First-principles data

- LaCuSnS3 (P2_1/m, No. 11): HSE06 theoretical band gap 1.5 eV
- Bi2CoTiO6 (P2_1/c, No. 14): HSE06 theoretical band gap 3.2 eV
- CaAu11Ga (C2/m, No. 12): r²SCAN theoretical band gap 0.0 eV
- K3Pb2CeSe6 (C2/m, No. 12): r2SCAN+rVV10 theoretical band gap 0.0 eV
- Ca3Ir2Ge3 (Cmcm, No. 63): HSE06 theoretical band gap 0.0 eV
- K5BiO5 (C2/c, No. 15): HSE06 theoretical band gap 3.0 eV
- monoclinic double perovskite Lu2NiMnO6: r2SCAN+U theoretical band gap 2.2 eV [measured: band gap 1.56 eV (UV-visible absorption)]
- Cs2RbSn2F7 (C2/m, No. 12): HSE06 theoretical band gap 4.2 eV
- RbInI4 (R3c, No. 161): HSE06 theoretical band gap 3.5 eV
- Rb4NaZn3F12 (Im-3m, No. 229): HSE06 theoretical band gap 0.0 eV
- ordered Cd0.75Zn0.25F2 (Pm-3m, No. 221): HSE06 theoretical band gap 5.2 eV
- Sr16Cu8O16(BO3)(CO3)7 (P1, No. 1): r²SCAN theoretical band gap 0.0 eV